Computed values

Formula	Space group	Case	Theory	Remark	Result	measured
rhombohedral BeCdS4Zn2	No. 160	Sb substituting for S (next to 1 Be and 3 Zn), 1 in 16	r2SCANh	doubtful: a missing or small moment may come from starting with too little spin, or none	calculated width of the largest electronic gap close to EF 1.398 eV; calculated HOMO-LUMO energy gap ΔEHL 0.000 eV; net spin magnetization integrated over the cell 0.000 μ_B; maximum spin magnetic moment on a single atom 0.000 μ_B	-
tetragonal In4SbTe3	No. 139	-	v2-sregTM	-	electronic DOS in a window of about ±0.4 eV centered on the Fermi energy 0.356 states/eV per atom	-
orthorhombic C4N3Na4P	No. 42	-	optB88-vdW	-	calculated band gap 3.24 eV	-
Al3O6Y	-	(100) thin film, about 10 Å thick (on the ordered crystal's own axes), with Sc for the outermost Al	PBEsol	-	E_vac − E_VBM 2.58 eV	-
trigonal C6MoSi4W	No. 156	Al substituting for Si (site 1 of 4), 1 in 16	PBEsol	-	electronic DOS in a window of about ±0.4 eV centered on the Fermi energy 0.302 states/eV per atom	-
monoclinic C6Nb2Sc3Ta	No. 12	(010) surface, 9.5 Å film	vdW-DF2	-	electronic DOS in a window of about ±0.2 eV centered on the Fermi energy 0.258 states/eV per atom	-
SrGaBi	Pnma	-	r2SCAN+SOC	-	electronic DOS in a window of about ±0.4 eV centered on the Fermi energy 0.201 states/eV per atom	-
monoclinic Co2Ge3O8	No. 12	-	rigid-ion Morse (force field)	-	bulk modulus K 155 GPa	-
InGa4Al3N8	P3m1	neutral N vacancy (site 8 of 8), 48-atom cell, from the pure elements	PET-MAD-S 1.6 (machine-learned potential)	-	formation energy 4.26 eV	-
WMoS3Se	-	sheet	optB86b-vdW	doubtful	EA 4.28 eV	-
tetragonal MoTaW2	No. 99	(110) surface, 9.0 Å film	HSE12s	-	electronic DOS in a window of about ±0.2 eV centered on the Fermi energy 0.553 states/eV per atom	-
rhombohedral MgSe5Te2Zn6	No. 160	Fe substituting for Zn (site 2 of 6), 1 in 18	r2SCAN	-	ΔE_sub 1.27 eV	-
FeCo4	I4/m	(110) surface, 13.2 Å film	BEEF-vdW	-	calculated band gap 0.00 eV	-
hexagonal Al2CaNi3	No. 191	Sr substituting for Ca, 1 in 6	HSE06	-	ΔE_sub 0.46 eV	-
tetragonal As4CdSi2Zn	No. 82	Hg substituting for Zn, 1 in 8	r2SCAN+D3(BJ)	-	ΔE_sub 0.88 eV	-
monoclinic Pt4SSe6Te	No. 8	neutral Pt vacancy (site 3 of 4), 24-atom cell, from the pure elements	LDA	doubtful: it includes the strain energy of another functional's geometry	formation energy 2.87 eV	-
LuSc3HfN4	Cm	-	PET-OMat-S (machine-learned potential)	-	bulk modulus K 152 GPa	-
orthorhombic AgLa2Mg4Rh	No. 38	Y substituting for La (13-fold site), 1 in 8	r2SCAN	-	ΔE_sub 0.09 eV	-
hexagonal Bi2Ge3O9	No. 176	Br substituting for O (next to 1 Ge), 1 in 18	r2SCAN+D3(BJ)-ATM	-	net spin magnetization integrated over the cell 1 μ_B; maximum spin magnetic moment on a single atom 0.148 μ_B	-
monoclinic Al8Fe4La	No. 12	-	PBEsol	-	electronic DOS in a window of about ±0.4 eV centered on the Fermi energy 0.630 states/eV per atom; spin polarization around the Fermi energy -31.75 %; maximum spin magnetic moment on a single atom 1.513 μ_B	-
Cu2LaP2	-	(10-11) thin film, about 12 Å thick (on the ordered crystal's own axes), with Zr for the outermost La	r2SCAN	-	electronic DOS in a window of about ±0.2 eV centered on the Fermi energy 0.443 states/eV per atom	-
Au2In3Sb	P-4m2	-	PET-MAD-S 1.6 (machine-learned potential)	-	bulk modulus K 63 GPa	-
cubic InNb6Ta	No. 200	neutral N interstitial, 32-atom cell, from the pure elements	r2SCAN+D3(BJ)-ATM	doubtful: it includes the strain energy of another functional's geometry	formation energy -1.53 eV	-
tetragonal AgAuInPd	No. 119	Cd substituting for Pd, 20% Cd	PBEsol	-	lattice parameter a 4.224 Å; unit-cell parameter c 7.760 Å; ⟨dNN⟩ (dopant site, 12-fold coordination) 2.949 Å; ΔV/V (per-atom volumes) 2.240 %	-
monoclinic HfPtSe3Te	No. 12	-	r2SCAN+rVV10	doubtful: it includes the strain energy of another functional's geometry	ΔEf -0.84 eV/atom	-
tetragonal GeO8Ti3	No. 115	neutral O vacancy (site 2 of 4), 48-atom cell, from the pure elements	HSE06	doubtful: it includes the strain energy of another functional's geometry	formation energy 5.56 eV	-
rhombohedral Ba2BiO6Ta	No. 148	Cr substituting for Bi, 1 in 4	HSE06	-	calculated width of the largest electronic gap close to EF 2.284 eV; calculated HOMO-LUMO energy gap ΔEHL 2.284 eV; net spin magnetization integrated over the cell 3 μ_B; maximum spin magnetic moment on a single atom 2.723 μ_B	Ba2BiO6Ta (R-3): band gap = 3.2 eV (film, 40 nm, optical absorption)
trigonal Mg2Pd3Sb	No. 164	-	LDA	doubtful: it includes the strain energy of another functional's geometry	ΔEf -0.65 eV/atom	-
tetragonal BaIn2Po4	No. 97	-	r2SCAN	-	bulk modulus K 21 GPa	-
tetragonal Cu2GeMgSe4	No. 121	(100) surface, 11.4 Å film	HISS	-	calculated direct band gap 1.805 eV	-
monoclinic AuLa4Ru	No. 15	(110) surface, 13.9 Å film	r2SCAN+SOC	doubtful: it includes the strain energy of another functional's geometry	specific surface energy 0.69 J m⁻²	-
orthorhombic Ge3Sn	No. 63	(001) surface, 6.3 Å film, hydrogen-capped	HSE06	-	E_vac − E_VBM 4.89 eV	-